Experiment gives TiSn2O4 (P42/mbc) an optical gap of 1.5 eV (roughly, the onset of the photovoltage, at an unstated temperature, by surface photovoltage spectroscopy, on a powder). We ran DFT (r2SCAN) on TiSn2O4 [P42/mbc, tetragonal] and found that its calculated widest gap near the Fermi level is 1.233 eV and its calculated gap between filled and empty levels is 1.233 eV.
When a neutral Bi vacancy in ScTl2BiSe4 [P2/m] (32-atom cell) is calculated with TASK, the calculated widest gap near the Fermi level is 1.339 eV and the calculated gap between filled and empty levels is 0.000 eV.
We ran DFT (r2SCAN) on Cs2NaAlF6 [Fm-3m] and found that its calculated widest gap near the Fermi level is 8.005 eV and its calculated gap between filled and empty levels is 8.005 eV.
In the lab, undoped As2S3 (monoclinic, P21/c) shows a band gap of 2.6 eV. We ran DFT (LDA) on a Br-for-S substitution (Br_S) (site 1 of 3) in orpiment (As2S3) [P21/c, monoclinic] (2.78% Br-doped) and found that its calculated widest gap near the Fermi level is 1.079 eV and its calculated gap between filled and empty levels is 0.000 eV.
We ran r2SCAN+D3(BJ) on a Te-for-Br substitution (Te_Br) in PtK2Br4 [P4/mmm, tetragonal] (1 out of 16) (remark: doubtful) and found that its calculated widest gap near the Fermi level is 0.684 eV.
When Si substituting for C in LiCO2 [P21/c] (6.25% Si) is calculated with r2SCAN0, the calculated widest gap near the Fermi level is 6.220 eV and the calculated gap between filled and empty levels is 6.220 eV.
In experiments on BaF2 (Fm-3m), the band gap is 10.5 eV. We ran HISS on cubic BaF2 [Fm-3m, cubic] and found that its calculated widest gap near the Fermi level is 9.791 eV and its calculated gap between filled and empty levels is 9.791 eV.
We ran PBEsol+D3(BJ) on Se substituting for I in Cs2CaCl2I2 [I4/mmm] (1 in 10) and found that its calculated widest gap near the Fermi level is 3.740 eV and its calculated gap between filled and empty levels is 0.000 eV.
When a neutral native Pb interstitial (Pb_i) in RuPbTeO6 [P312, trigonal] (27-atom supercell) is calculated with hybrid DFT (HSE06), the calculated widest gap near the Fermi level is 1.077 eV, the calculated gap between filled and empty levels is 1.077 eV, the net spin moment of the cell is 4 μB and the largest spin moment on one atom is 1.478 μB.
Experiment gives undoped TeI (β, C2/m) a band gap of 0.78 eV (single crystal, thermal gap from conductivity, electrical conductivity vs temperature). We ran HSE06+D3(BJ) on a neutral Te vacancy defect (v_Te) (5-fold site) in beta-TeI [C2/m, monoclinic] (24-atom supercell) and found that its calculated widest gap near the Fermi level is 0.825 eV.
When a Pb-for-Ga substitution (Pb_Ga) (site 3 of 4) in Al4Ga4NP7 [P1, triclinic] (1 out of 8) is calculated with hybrid DFT (HSE06) (remark: doubtful), the calculated widest gap near the Fermi level is 0.696 eV, the net spin moment of the cell is 0.500 μB and the largest spin moment on one atom is 0.135 μB.
We ran OFR2 on a Pb-for-Al substitution (Pb_Al) in Al2GaBP4 [Amm2, orthorhombic] (1 out of 8) and found that its calculated widest gap near the Fermi level is 0.559 eV and its calculated gap between filled and empty levels is 0.000 eV.
Experiment gives undoped Cu2ZnSnSe4 (kesterite, I-4) a band gap of 0.96 eV (direct, at zone centre, optical absorption). When Y substituting for Sn in kesterite Cu2ZnSnSe4 [I-4] (1 in 4) is calculated with DFT (LDA), the calculated widest gap near the Fermi level is 0.229 eV and the calculated gap between filled and empty levels is 0.000 eV.
When a neutral native O interstitial (O_i) in Ti4Pb3SrO12 [Amm2, orthorhombic] (40-atom supercell) is calculated with r2SCAN0, the calculated widest gap near the Fermi level is 4.120 eV and the calculated gap between filled and empty levels is 4.120 eV.
We ran DFT-PBEsol on a Sn-for-Bi substitution (Sn_Bi) in BiAgF4 [I41md, tetragonal] (1 out of 4) (remark: doubtful) and found that its calculated widest gap near the Fermi level is 1.197 eV.
In experiments on undoped InS (orthorhombic, Pnnm), the band gap is 1.9 eV. We ran hybrid DFT (HSE06) on a Pd-for-S substitution (Pd_S) in orthorhombic InS (1 out of 16) and found that its calculated widest gap near the Fermi level is 1.414 eV and its calculated gap between filled and empty levels is 1.414 eV.